DFT results

compound, symmetry, system, theory, result, experiment
AlAsGa₃Sb₃, No. 1, "Ge_Sb (site 2 of 3), 1 of 12 replaced", r²SCAN, lattice constant a 4.233 Å; b 7.372 Å; lattice parameter c 7.344 Å; mean distance between the dopant and its 4 nearest neighbours 2.469 Å; lattice volume change on a per-atom basis -1.448 %, -
Cd₅SeTe₄, No. 82, -, r²SCAN, lattice constant a 10.23 Å; lattice parameter c 6.472 Å; crystallographic density Dx 5.642 g/cm^3; average distance from each atom to its closest neighbor 2.754 Å; mean separation ⟨d⟩ between cadmium and its 4 closest neighbors 2.804 Å, -
H4MnAs3NS6, R3, -, r²SCAN, lattice constant a 9.263 Å; lattice parameter c 11.11 Å, "a = 9.187, c = 10.854 Å (93 K, diffraction)"
HIOPb, -, nanosheet, r²SCAN, lattice constant a 4.288 Å; b 11.82 Å; thickness t measured between outermost atomic centres 4.378 Å, -
CoRh2S4, Fd-3m, "As substituting for S, 6.25% As", PBEsol, lattice constant a 9.535 Å; mean distance between the dopant and its 4 nearest neighbours 2.358 Å; lattice volume change on a per-atom basis 0.654 %, -
La2Pt2In, P4/mbm, "Al substituting for In, 1 in 6", r²SCAN, lattice constant a 7.907 Å; lattice parameter c 3.939 Å; mean distance between the dopant and its 4 nearest neighbours 2.973 Å; lattice volume change on a per-atom basis -0.567 %, -
AgIn₃P₂Te₂, No. 115, -, r²SCAN, lattice constant a 4.324 Å; lattice parameter c 12.68 Å, -
Hf₂S₈SnTa, No. 156, "La_Hf (site 2 of 2), 1 of 8 replaced", r2SCAN+D3(BJ), lattice constant a 3.611 Å; lattice parameter c 23.45 Å; mean distance between the dopant and its 6 nearest neighbours 2.744 Å; lattice volume change on a per-atom basis 1.606 %, -
CS₃Y₄, No. 139, "P_S (site 1 of 2), 1 of 12 replaced", r²SCAN, lattice constant a 5.456 Å; lattice parameter c 10.90 Å; mean distance between the dopant and its 6 nearest neighbours 2.783 Å; lattice volume change on a per-atom basis 0.505 %, -
LiV3O8, P21/m, "P substituting for V (5-fold site), 1 in 12", HSE06, lattice constant a 6.825 Å; b 3.540 Å; lattice parameter c 11.76 Å; mean distance between the dopant and its 5 nearest neighbours 1.652 Å; lattice volume change on a per-atom basis 0.228 %, -
KNaHgTe2, I-4m2, -, r²SCAN, lattice constant a 4.692 Å; lattice parameter c 15.29 Å, -
cubic Cu3AsS4, "P-43m, #215", "substitutional B impurity at the Cu site, 1 in 12", r²SCAN, lattice constant a 5.253 Å; mean distance between the dopant and its 4 nearest neighbours 1.906 Å; lattice volume change on a per-atom basis -0.274 %, -
HfS3, P21/m, -, r2SCAN+rVV10, lattice constant a 5.105 Å; b 3.596 Å; lattice parameter c 8.985 Å, "a = 5.114, b = 3.608, c = 8.974 Å (monoclinic ZrSe3-type, powder XRD, on the paper's own axes)"
PdRu₅Zr₆, No. 71, -, r²SCAN, lattice constant a 4.633 Å; b 6.530 Å; lattice parameter c 13.89 Å; crystallographic density Dx 9.163 g/cm^3; average distance from each atom to its closest neighbor 2.810 Å; shortest interatomic distance 2.801 Å, -
N₃Sc₂Y, No. 164, "Hf_Sc, 1 of 8 replaced", r²SCAN, lattice constant a 3.277 Å; lattice parameter c 8.042 Å; mean distance between the dopant and its 6 nearest neighbours 2.245 Å; lattice volume change on a per-atom basis -0.408 %, -
NiAs-type AlP, P63/mmc, -, r²SCAN, lattice constant a 3.594 Å; lattice parameter c 5.719 Å, -